1. scandium monogermanide (Fm-3m, no. 225), (0 0 1) surface plane: DFT (r2SCAN) workfunction 4.7 eV
2. antimony triazide (P-1, no. 2), point defect C_N: the study of a defect (r2SCAN+rVV10, against HSE06's band edges, with one trapped carrier's self-interaction removed) defect formation energy at mid-gap under the most favorable growth conditions -0.53 eV
3. Lu4AlN3 (P6_3/mmc, no. 194), (10-10) surface plane: DFT (r2SCAN) surface energy γ 1.4 J/m2
4. NiZn3 (I4/mmm, no. 139): DFT (r2SCAN) ρ_calc 8.40 g/cm3, energy relative to competing phases 29 meV per atom, cohesive energy E_c 2.42 eV per atom, DOS at E_F 0.26 per eV per atom
5. ErPt2Cu (P4/mmm, no. 123): DFT (r2SCAN) bulk modulus K 166 GPa
6. ZrNbP (Pnma): DFT (r2SCAN) bulk modulus K 180 GPa
7. BaZn(CO3)F2 (P6_3/m, no. 176): DFT (r2SCAN) bulk modulus K 70 GPa
8. PrFeSi2 (Cmcm, no. 63): DFT (r2SCAN) volume per atom 18 Å³/atom; vs experiment: volume = 17.55 Å³/atom (diffraction)
9. LiDy2Ir2 (Immm), (011) surface: DFT (r2SCAN) surface energy γ 1.4 J/m2
10. YAg4Ga3(SO4)8 (C2/m, no. 12): r2SCANh magnetic moment per atom 0.0 μB/atom
11. HfZnAl (Cmmm), (511) surface: DFT (r2SCAN) workfunction 4.0 eV
12. Sr2H2Te (I4/mmm), (105) surface: DFT (r2SCAN) surface energy γ 0.6 J/m2
13. HfTiC2 (R-3m), (10-14) surface: DFT (r2SCAN) (remark: on (10−14), O next to Hf, H to C) r2SCAN final-state (FS) energy of H2O split into neighbouring adsorbates -1.26 eV
14. Sc2Co (I4/mcm, no. 140): DFT-PBEsol volume per atom 18 Å³/atom; vs experiment: volume = 19.04 Å³/atom (diffraction)
15. SrP2 (P2_1/c, no. 14), (0 1 0) surface plane: DFT (r2SCAN) surface energy γ 0.6 J/m2
16. wurtzite cadmium selenide, neutral point defect Vac_Se: r2SCAN+rVV10 change in total cell magnetization due to one vacancy 0.00 μ_B